DFT results

## F5Na4Tl in R-3m
hybrid DFT (HSE06) results
theoretical Eg: 2.61 eV

## Na3TaTe4 in P-43m
G0W0 with the Bethe-Salpeter equation (from r²SCAN) results
lowest direct excitonic transition energy from G₀W₀ and the Bethe–Salpeter equation: 2.18 eV
Eb (lowest singlet exciton, G0W0 QP levels): 1.84 eV

## MnNaO6RuSr in P1
r²SCAN+U results
mean atomic volume: 11.0 Å³ per atom

## LuCoH4 in Cmcm
DFT (r2SCAN) results
mass per unit volume: 8.09 g/cc
ΔE vs. competing phases: 47 meV per atom
cohesive energy Ec: 3.48 eV per atom

## AgNCl in Fddd
r²SCAN+rVV10 results
frequency of the softest optical mode at the Brillouin-zone center: -23 1/cm
maximum zone-center phonon frequency with LO-TO splitting: 2386 1/cm

## FOV in P4_12_12, transition: Curie
r²SCAN fit to orders, Monte Carlo results
Curie temperature from energy mapping: 207 K

## LiNiO2 in I41/amd
r²SCAN+U+rVV10 results
largest altermagnetic splitting between spin-up and spin-down bands: 0.20 eV
mean altermagnetic band splitting: 0.038 eV
energy by which the lowest altermagnetic ordering is favored over its best non-AM competitor: 5.1 meV per magnetic atom

## As2Ni3Sc3Si in P-62m
DFT (r2SCAN) results
net spin moment: 0.00 μ_B/atom

## ClCrI5Rb3 in Amm2, transition: Néel
PBE+U linear response, mean field results
linear-response MFA antiferromagnetic transition temperature T_N: 99 K

## Fe3KO6 in C2/m, element: Fe
PBEsol+U+V (U and V by linear response) results
maximum atomic moment m_max within PBEsol+U+V: 3.88 μB

## BaNaS4V in I-4
DFT (PBE) results
mean atomic volume: 27.5 Å³ per atom

## MgO4Tm2 in Fd-3m
hybrid DFT (HSE06) results
remark: 4f levels left out
theoretical minimum direct band gap: 5.77 eV

## ReAsTe in Pmn21, no spin
DFT (r2SCAN) results
mean atomic volume: 20.1 Å³ per atom

## SrCuSF in Cmcm
hybrid DFT (HSE06) results
theoretical minimum direct band gap: 2.16 eV
experiment: SrCuSF (P4/nmm): band gap 3.1 eV

## EuTe4Y2 in R-3m
DFT (PBE) results
maximum magnetic moment on an individual atom: 6.85 μB
magnetisation μ0M: 0.32 T
energy gain of the FM state over the most stable alternative spin configuration: 0.0 meV per magnetic atom

## Te3Th in P2_1/m
rev-vdW-DF2 results
theoretical minimum direct band gap: 0.48 eV